At the PBEsol+DMFT at 600 K with a fixed double counting level, Pd3S8 (#148) shows a magnetic-ion PDOS normalized to the total DOS at the poorer DMFT gap edge (0 when the gap is absent or determined by a wide band) of 0.00 %.
According to r2SCAN, Mo2Sr2O5 (#55) (remark: the magnetic order is undecided) has a maximum atomic magnetic moment μ_max of 0.32 μ_B, a Js of 0.04 T, an abs((N_↑ − N_↓)/(N_↑ + N_↓)) at EF of 34 % and an energy change from FM to the most stable non-FM ordering of 0.0 meV per magnetic atom.
According to HSE06, Rb6As2TeSe3S4 (#11) has a calculated smallest direct gap of 2.58 eV, a calculated density of 3.37 g/cc and an energy above the convex hull of competing phases of 16 meV atom⁻¹.
As measured, SiO (amorphous) has a formation enthalpy of -445.6 kJ/mol, or -2.3091 eV/atom (298 K, recalculated from heats of solution; sublimed and condensed at 900 C, HF solution calorimetry). At the r²SCAN+rVV10 level, SiO (Pnma) shows a heat of formation of -2.0 eV/atom.
At the r2SCAN level, a (11-21)-oriented surface of AlTaOs2 (#164) shows a surface energy of 3.2 J/m².
At the r²SCAN+rVV10 level, AlSn3Sb3 (P3m1) shows a cell volume per atom of 30 Å3/atom.
According to the RPA on formation and cohesion (on r²SCAN's orbitals), LiZn2ScS4 (P3m1) has an ACFDT-RPA formation energy of -1.49 eV/atom and a RPA atomization energy per atom of 3.81 eV/atom.
According to r2SCAN, Nb7Ge (#12) has a cell volume per atom of 18 Å3/atom.
According to r2SCAN, CrAl2 (Cmcm) has a maximum atomic magnetic moment μ_max of 2.95 μ_B, a Js of 0.00 T, an abs((N_↑ − N_↓)/(N_↑ + N_↓)) at EF of 0.00 % and an energy change from FM to the most stable non-FM ordering of -93.5 meV per magnetic atom.
According to r2SCAN, Be2Co (#191) has a cell volume per atom of 9 Å3/atom.
According to r²SCAN disordered spins, L12 PdFe3 (transition: Curie) has a mean-field Curie temperature from disordered local moments of 1562 K.
At the HSE06 level, Lu2Cr6MoN9 (R-3) shows a maximum atomic magnetic moment μ_max of 2.47 μ_B and a Js of 0.00 T.
Experiment gives Fe5SiB2 (I4/mcm) a band gap of 0 eV (metallic, no gap). According to r²SCAN+DMFT at 600 K with a fixed double counting, paramagnetic, Fe5SiB2 (#140) (double counting: fixed, bands: r2scan, kelvin: 600) has a DMFT-calculated electronic gap of the paramagnet of 0.0 eV and a largest instantaneous local magnetic moment along one axis from DMFT of 1.86 μ_B.
According to r²SCAN+rVV10, Pt2Y2Te5 (#84) has a calculated VBM–CBM gap of 0.3 eV.
According to r2SCAN, the (210) surface of ZrMnGe (Pnma) has a work function φ of 4.3 eV.
At the r²SCAN+rVV10 level, Pt3InAs5 (P212121) shows a heat of formation of -0.5 eV/atom.
According to the RPA on formation and cohesion (on r²SCAN's orbitals), BiPt2Sc5 (#140) has an ACFDT-RPA formation energy of -0.90 eV/atom and a RPA atomization energy per atom of 5.07 eV/atom.
At the r²SCAN+U level, TiScMnO5 (#62) shows a magnetic moment of 0.0 μ_B/atom.
At the r2SCAN level, a (010)-oriented surface of TaAu2SbO6 (#12) shows a surface energy of 0.9 J/m².
At the AFQMC on cohesion (against r²SCAN) level, K3HSe2O8 (tripotassium hydrogen diselenate) (#12) shows a cohesive energy correction ΔE_coh from AFQMC of 0.00 eV/atom.
At the r2SCAN level, ordered Mg0.5Zn0.5S (#62) shows a magnetic moment of 0.0 μ_B/atom.
According to r2SCAN, Al5Sr3P (#59) has a cell volume per atom of 25 Å3/atom.
According to r2SCAN, Ni5P4 (P3m1) has a magnetic moment of 0.0 μ_B/atom.
At the r2SCAN level, a (211)-oriented surface of RaTl2GeTe4 (#114) shows a surface energy of 0.3 J/m².
Measurements on LiInSe2 (Pna21) find a band gap of 2.86 eV. At the HSE06 level, LiInSe2 (Pmc21) shows a calculated VBM–CBM gap of 2.3 eV.
At the r²SCAN+U level, Ti4Cr2FeLi11O18 (#12) shows a shear modulus G of 78 GPa and a Young's modulus of 193 GPa.
According to r2SCAN, WAl2N4 (#122) has a calculated density of 5.86 g/cc, an energy above the convex hull of competing phases of 107 meV atom⁻¹ and an E_coh of 5.93 eV/atom.
According to r²SCAN+U, Ag2Mn3(P2O7)2 (P-1) has a magnetic moment of 0.0 μ_B/atom.
According to r2SCAN, PtPdY4 (#26) has an incompressibility of 68 GPa.
At the r²SCAN+rVV10 level, Sn2AuSiAs3 (#1) shows a cell volume per atom of 23 Å3/atom.
At the r2SCAN level, VNbSrNaO6 (#4) shows a magnetic moment of 0.0 μ_B/atom.
According to HSE06, CdMgSi2As4 (#82) has a cell volume per atom of 24 Å3/atom.